Calculated properties

| crystal | symmetry | system | functional | remark | result | experiment |
|---|---|---|---|---|---|---|
| La3Y2Au3 | Immm, no. 71 | (010) surface plane, 8.0 Å thin film | r2SCAN meta-GGA | - | work function Φ 3.2 eV | - |
| Ba4SnS5 | I4/m | - | SCAN | doubtful: it includes the strain energy of another functional's geometry | formation energy -2.0 eV atom⁻¹ | - |
| ordered Cd0.25Hg0.75S | Pmn21, no. 31 | Bi on the Cd site (Bi_Cd), on 1 of 4 sublattice sites | r2SCAN meta-GGA | - | substitution energy E_sub 2.0 eV | - |
| Zr12Fe6Al17Ni | C2, no. 5 | - | r2SCAN meta-GGA | not the ground state | cell length a 15.78 Å; cell length b 9.034 Å; unit cell dimension c 9.967 Å | - |
| Sn2BiSbSe5 | Cm | (010) surface, 8.8 Å film | GGA-PBEsol | doubtful: the gap is so narrow that the bands may be crossed or inverted | calculated band-gap energy 0.1 eV | - |
| YPt2Al | P63/mmc, no. 194 | (10-10) surface plane, 11.2 Å thin film | GGA-PBEsol | - | γ_surf 2.0 J/m2 | - |
| Ti4VN4 | I4/m | (001) surface, 6.3 Å film | vdW-DF-C09 | doubtful: it includes the strain energy of another functional's geometry | γ_surf 2.1 J/m2 | - |
| AgCr4MnSe8 | I-4m2, no. 119 | Br on the Se site (Br_Se) (next to 3 Cr and 1 Mn), on 1 of 16 sublattice sites | TM | doubtful | N(E) within ~0.4 eV of EF 0.321 states/eV per atom; spin polarization around the Fermi energy 51.68 %; cell spin magnetic moment 23.4 μB; maximum local spin moment 4.218 μB | - |
| stannite Cu2HgSiTe4 | I-42m, no. 121 | Bi on the Hg site (Bi_Hg), on 1 of 5 sublattice sites | r2SCAN meta-GGA | doubtful | substitution energy E_sub 1.2 eV | - |
| Pd5Ag7 | C2/m, no. 12 | (100) surface plane, 6.4 Å thin film | r2SCAN meta-GGA | - | work function Φ 4.7 eV | - |
| Co3PtNi2 | - | (100) film, roughly 11 angstroms thick, using the ordered phase's crystallographic axes, outermost nickel atoms replaced by copper | BEEF-vdW | - | N(E) within ~0.2 eV of EF 1.095 states/eV per atom; spin polarization around the Fermi energy -69.47 %; maximum local spin moment 1.891 μB | - |
| IrCo | R3m, no. 160 | - | DFT-LDA | not the ground state | N(E) within ~0.4 eV of EF 1.338 states/eV per atom; spin polarization around the Fermi energy -12.10 %; maximum local spin moment 1.491 μB | - |
| AgNCO | Cmcm, no. 63 | - | HSE06+D3(BJ) | - | calculated largest energy gap near the Fermi level 3.482 eV; calculated gap between the highest occupied and lowest unoccupied levels 3.482 eV | optical gap 4.0 eV (optical) |
| MgTi2Pt2 | P4/mbm, no. 127 | neutral interstitial C (C_i), 30-atom cell, μi = μi(pure element) | MACE-MPA-0 (machine-learned potential) | - | formation energy E_f 0.4 eV | - |
| PrCo2B2 | I4/mmm, no. 139 | (101) surface plane, 9.9 Å thin film | PBEsol+SOC | - | γ_surf 2.6 J/m2 | - |
| ordered NaAlS0.5Se1.5 | C2, no. 5 | Sn on the Al site (Sn_Al), on 1 of 8 sublattice sites | r2SCANh | doubtful: a hybrid seldom loses a moment, so this one has probably kept a false state from its start | calculated largest energy gap near the Fermi level 1.893 eV; calculated gap between the highest occupied and lowest unoccupied levels 0.000 eV; cell spin magnetic moment 0.000 μB; maximum local spin moment 0.000 μB | - |